K2LaBiSe4 (P2/m) by vdW-DF3-opt1 -> volume 30.4 Å³ per atom
AlN (aluminum nitride), -0.8% biaxial strain in the (11-20) plane by rMS-RPBEl -> volume 10.5 Å³ per atom [expt.: unstrained AlN (P63mc): volume = 10.43 Å³/atom (diffraction)]
VS2 (vanadium disulfide) (R-3m), +0.8% biaxial strain in the (0001) plane by HSE06+D3(BJ) -> volume 16.2 Å³ per atom
WRuNi2 (I-4m2) by hybrid DFT (HSE06) -> volume 12.4 Å³ per atom
HfZr3C4 (Pm-3m) by DFT (LDA) -> volume 12.3 Å³ per atom
Ba3STe2 (I4/mmm) by DFT (r2SCAN) -> volume 40.5 Å³ per atom
ordered Ga0.6In0.4P0.8Sb0.2 (Imm2) by HSE12s -> volume 24.0 Å³ per atom
Ag2InBS4 (I-4) by PET-OMat-S (machine-learned potential) -> volume 20.6 Å³ per atom
In2GeTe (I-42d), -0.8% biaxial strain in the (001) plane by DFT (r2SCAN) -> volume 32.5 Å³ per atom
TiSi3C4 (R3m) by DFT (r2SCAN) -> volume 11.0 Å³ per atom
YScPt4Zn6 (Immm) by DFT (r2SCAN) -> volume 16.6 Å³ per atom
Cs3OI (Pm-3m) by N12 -> volume 40.9 Å³ per atom
V2S5 (P21/m) by r2SCAN+D3(BJ) -> volume 20.1 Å³ per atom
GaAl2P2Sb (I-4m2), at 2 GPa by PBEsol+D3 -> volume 22.3 Å³ per atom
B2Al2PAs3 (Cm) by DFT (r2SCAN) -> volume 17.7 Å³ per atom
YAu2Ge2 (I4/mmm), at 3 GPa by TM -> volume 18.8 Å³ per atom
LiBeAs (P6_3/mmc) by PET-OMat-S (machine-learned potential) -> volume 15.7 Å³ per atom [expt.: LiBeAs (P4/nmm): volume = 14.57 Å³/atom (diffraction)]
ordered Ge0.75Si0.25 (P-4m2), at 2 GPa by GFN1-xTB (tight binding) -> volume 23.1 Å³ per atom
K2GaBiO4 (P2/m) by hybrid DFT (HSE06) -> volume 14.9 Å³ per atom
ScZr2N3 (Immm) by rSCAN -> volume 11.8 Å³ per atom
alpha-silver aluminate, +2.4% biaxial strain in the (10-10) plane by PET-OMAD-S (machine-learned potential) -> volume 11.4 Å³ per atom [expt.: unstrained AgAlO2 (P63/mmc): volume = 11.09 Å³/atom (diffraction)]
hcp platinum by DFT (LDA) -> volume 14.9 Å³ per atom [expt.: Pt (Fm-3m): volume = 15.08 Å³/atom (diffraction)]
ZrSn2 (Cmcm) by DFT (r2SCAN) -> volume 23.1 Å³ per atom
ScNbO4 (scandium niobate) (I4_1/amd) by PET-OMAD-S (machine-learned potential) -> volume 12.9 Å³ per atom
ordered BeTe0.75Se0.25 (Amm2) by DFT-PBEsol -> volume 21.7 Å³ per atom
PtRh (P4/mmm) by hybrid DFT (HSE06) -> volume 14.3 Å³ per atom
InGa5B2P8 (R3m) by hybrid DFT (HSE06) -> volume 18.8 Å³ per atom
RuNi2Ge3 (P4/mmm) by SOGGA -> volume 12.7 Å³ per atom
TaV3CN3 (P4mm) by PET-OMat-S (machine-learned potential) -> volume 9.5 Å³ per atom
RbBe2F5 (C2) by PET-MAD-S 1.6+D3(BJ) (machine-learned potential) -> volume 13.5 Å³ per atom [expt.: RbBe2F5 (P1): volume = 14.31 Å³/atom (diffraction)]
KNO3 (R3m), +0.5% biaxial strain in the (10-10) plane by DFT (r2SCAN) -> volume 15.0 Å³ per atom [expt.: unstrained KNO3 (R3m): volume = 15.53 Å³/atom (298 K, diffraction)]
Zn3Sn2SiP6 (C2) by hybrid DFT (HSE06) -> volume 21.4 Å³ per atom